DFT results

## BaSbO2Cl (Cmcm)
DFT-r2SCAN results
ΔEf: -2.33 eV/atom

## YBiI6 (No. 162)
DFT-r2SCAN results
ΔEf: -1.05 eV/atom

## BaSi2 (No. 191)
DFT-r2SCAN results
ΔEf: -0.39 eV/atom
observed: BaSi2 (Pnma): formation enthalpy = -36.6 kcal/mol (298 K)

## Cs4Cu2PdS6 (No. 2)
r2SCANh results
ΔEf: -0.87 eV/atom

## InTiTaO6 (P42nm)
DFT-r2SCAN results
ΔEf: -2.82 eV/atom

## Zn3BeTe4 (I-42m)
r2SCAN+rVV10 results
ΔEf: -0.51 eV/atom

## Li3MoF6 (No. 14)
r2SCAN+U results
ΔEf: -3.01 eV/atom

## CaSi(BO3)2 (No. 148)
DFT-HSE06 results
ΔEf: -2.79 eV/atom

## LaPdSi (No. 187)
DFT-PBEsol results
ΔEf: -0.92 eV/atom

## NaIO3 (No. 62)
DFT-r2SCAN results
ΔEf: -0.96 eV/atom
observed: formation enthalpy = -481.8 kJ/mol (298.15 K, National Bureau of Standards evaluation of thermochemical measurements)

## ZrRuBi (No. 216)
r2SCAN+rVV10 results
ΔEf: -0.35 eV/atom

## WSCl4 (No. 2)
r2SCAN+D4 results
ΔEf: -1.02 eV/atom